compound; space group; case; theory; result; experimental value
Zr2HfN; Immm; -; GGA-PBEsol; volume 17.6 Å^3/atom; -
TiZr2O6; P42/mnm; (100) surface, slab thickness = 7.1 Å; r2SCAN+D3(BJ)-ATM; theoretical smallest valence-to-conduction band gap at the same k-point 3.161 eV; -
Cd2MgS3; Immm; -; MN12-SX; "theoretical max. energy gap near E_F 1.904 eV; theoretical HOMO-LUMO gap 1.904 eV"; -
Cu4ScP2; R-3m; (11-20) surface, slab thickness = 9.8 Å; HSEsol; work function 4.41 eV; -
Ca3SiO; Pnma; -; HSE; theoretical E_g 0.71 eV; band gap = 0.87 eV (powder, diffuse reflectance)
Sc8C5; C2/m; Hf substituting for Sc (site 2 of 3), 1 in 16; PET-MAD-S 1.6 (machine-learned potential); substitutional energy -0.39 eV; -
TaGe2; P3212; substitutional Mo impurity at the Ta site (Mo_Ta), 1 out of 9; HSE; N(E) within ~0.4 eV of E_F 0.252 states/eV per atom; -
Nb2CSe2; R-3m; -; rev-vdW-DF2; lowest zone-centre optic mode frequency (negative when imaginary) 107.3 cm^-1; -